DFT results

compound & space group & theory & atomic volume [Å³/atom] & observed \\
\hline
K7Pt4(CN)16·6H2O & P-1 & r2SCAN+rVV10 & 14 & volume = 14.99 Å³/atom (diffraction) \\
Pd3Cu7 & C2/m, No. 12 & r²SCAN & 13 & - \\